First-principles data

At the CHGNet 0.3.0 (machine-learned potential) level, Ti2Se (P6_3/mmc) (remark: without LO-TO splitting) shows a highest zone-center phonon of 261 cm-1.
According to r2SCAN, Al4CO4 (Cmc2_1) has a longest distance from C to its first shell of neighbours of 1.955 Å.
At the SevenNet-l3i5 (machine-learned potential) level, Pb5CdS6 (P-3m1) shows a volume of 26.0 Å³/atom.
According to r2SCAN, ScAuGe (P6_3mc) (-0.5% [11-20] uniaxial strain) has a calculated band gap of 0.00 eV.
According to r2SCAN, TiRhNi2 (I4/mmm) (in the TiRhCu2 lattice) has a density of states within about 0.2 eV of the Fermi level of 0.650 states/eV per atom, a mean Fermi velocity of 2.702 10⁵ m/s, a spin polarisation near the Fermi level of -51.03 % and a largest spin moment on one atom of 0.589 μB.
According to r2SCAN+rVV10, Hf2VS3Se3 (R3) has a formation energy of -1.42 eV/atom.
According to r2SCAN+D3(BJ), TiGeSn2S4Se4 (P1) has a highest zone-centre vibration of the computed cell of 421.1 cm⁻¹ and an energy of mixing from GeSnS2Se2 and TiSnS2Se2 in the Cm structure of 6.298 meV/atom.
At the PET-OMAD-S (machine-learned potential) level, InGaAl2P4 (P-4m2) shows a volume of 21.5 Å³/atom.
At the PBEsol+D3(BJ) level, Ca2BiSb2 (Immm) (-2.4% isotropic strain within the (100) plane) shows a density of states within about 0.2 eV of the Fermi level of 0.381 states/eV per atom, an energy relative to the unstrained cell of 6.674 meV/atom and a mean in-plane stress, positive in tension of -1.605 GPa.
According to HSE06, Y2O2Te (I4/mmm) (at a pressure of 5 GPa) has a volume of 18.1 Å³/atom.
At the r2SCAN level, antiperovskite Sr3NSb (Pm-3m) (-1% isotropic strain within the (001) plane) shows a volume of 27.6 Å³/atom.
At the PBEsol level, ordered Si0.5Ge0.5 (P6_3mc) (remark: without LO-TO splitting) shows a highest zone-center phonon of 408 cm-1. When Si0.5Ge0.5 (diamond-type random alloy, Fd-3m) is measured, the highest zone-centre phonon is 490 cm⁻¹ (film, 300 K, Raman scattering).
At the HSE06 level, AgInGeTeS3 (P1) shows a calculated band gap of 2.26 eV.
At the MS2 level, CaAgZnSi2 (I-4m2) (-1.5% isotropic strain within the (001) plane) shows a calculated band gap of 0.00 eV.
At the r2SCAN level, SrCdS2O8 (P-3m1) shows a formation energy of -1.95 eV/atom.
According to WC, InGa3Sb3As (Pmm2) (-0.75% [100] uniaxial strain) has a calculated band gap of 0.00 eV.